formula, space group, system, experimental value, method, remark, mean atomic volume [Å³ per atom]
rhombohedral AsBrC, R3m, -0.5% biaxial strain in the (0001) plane, -, LDA, -, 25
tetragonal OsTa5, P4/mmm, -, -, r²SCAN-L, -, 17
tetragonal FeGaY, P4/nmm, +2% biaxial strain in the (110) plane, -, WC, -, 19
CdPd2Zn, Fm-3m, -, -, LDA, -, 15
rhombohedral O6SiSnZn2, R3, -, -, r²SCAN, -, 10
cubic PPdRu, F-43m, -, -, AM05, -, 14
monoclinic Al2As2In3Sb3, Cm, at 1.5 GPa, -, HSE06, -, 29
orthorhombic AlAsGa2P2, C222_1, -, -, rev-vdW-DF2, -, 22
RuNi3Al4, P4/mmm, -, -, r²SCAN+rVV10, -, 12
Ti6CO2, P-31m, -, -, r²SCAN, -, 12
orthorhombic CaO3Zn2, Immm, at 5 GPa, -, r²SCAN, -, 11
trigonal S2Sn3Te4, P3m1, -, -, rev-vdW-DF2, -, 28
tetragonal Nb5Te2, I4/mmm, -1% biaxial strain in the (001) plane, -, rev-vdW-DF2, -, 21
Pb2CoWO6, C2/m, -, -, CHGNet 0.3.0 (machine-learned potential), -, 13
tetragonal BGa3P4, I-42m, at 6 GPa, -, r²SCAN, -, 17
monoclinic HgMgTe2, C2/c, -, -, GGA-PBEsol, -, 30
scheelite O4ScV, -, -1% biaxial strain in the (001) plane, "unstrained O4ScV (I41/amd): volume = 11.79 Å³/atom (296 K, diffraction)", HSE06, -, 10
orthorhombic BrCl2F3Si, Cmce, at 0.5 GPa, -, r²SCAN+D3(BJ), -, 20
trigonal SSe3TaW, P-3m1, at 8 GPa, -, r²SCAN+D3(BJ), -, 18
cubic CrFe4Rh, F-43m, -, -, r²SCAN, doubtful, 13
triclinic AlPS2Se2, P1, -, -, HSE06, -, 25
hexagonal SeSi2Sn4Te, P-6m2, -, -, r²SCAN, -, 25
tetragonal Al4N3Sb, P-4m2, -, -, BEEF-vdW, -, 15
hexagonal Fe3Ge, -, -, volume = 12.21 Å³/atom (diffraction), SevenNet-0 (machine-learned potential), -, 12
orthorhombic As2CdSi, Pmn2_1, -, -, GGA-PBEsol, -, 24
tetragonal PbPt8, I4/mmm, -, -, GFN1-xTB (tight binding), -, 18
Zr2TaS5Te, Cm, +1% biaxial strain in the (001) plane, -, r²SCAN+D3(BJ), -, 24
TiPtNi2Ge2, P4mm, -, -, HISS, -, 14
tetragonal Co2SnZr2, P4/mbm, +1.5% uniaxial strain along [001], -, BEEF-vdW, -, 17
monoclinic S3Ti, P2_1/m, -, "volume = 18.12 Å³/atom (293 K, diffraction)", LDA, -, 17
tetragonal RuV7, I4/mmm, -4.5% uniaxial strain along [001], -, r²SCAN+rVV10, -, 13
cubic AuBa2O6Y, Fm-3m, -, -, GGA-PBEsol, -, 14